With GGA-PBEsol, we obtain for FeRh2Ga3 (P4/mmm) (on the lattice of FeRh2Al3) a bulk modulus of 229 GPa.
With rSCAN, we obtain for PtS (P42/mmc) (-0.75% biaxial strain in the (001) plane) a volume of 18 Å³ per atom. When unstrained PtS (P42/mmc) is measured, the volume is 18.36 Å³/atom (diffraction).
Calculations on Rb3KCa2Pb2 (Pm, No. 6) with GGA-PBEsol yield a volume of 49 Å³ per atom.
With HSE06 hybrid DFT, we obtain for AlGa2N2P (P3m1, No. 156) a density of states within about 0.2 eV of the Fermi level of 0.028 states/eV per atom.